We ran DFT (PBE) on ScLaBiAlO6 (R3) and found that its calculated band gap is 3.01 eV.
We ran DFT (r2SCAN) on a (1 0 0) slab of TaNiSi2 (Pmn2_1) (t_film = 8.2 Å) and found that its calculated band gap is 0.00 eV.
Experimentally, bulk Sb2SeTe2 (alloy, R-3m) has a band gap of 0.24 eV (300 K, infrared transmission). We ran hybrid DFT (HSE06) on a free-standing 2D crystal of Sb2SeTe2 (R-3m) (3L) and found that its calculated band gap is 0.61 eV.
We ran GW (G0W0@PBE) on LaGe2TaO8 (I-4m2) and found that its calculated band gap is 4.70 eV.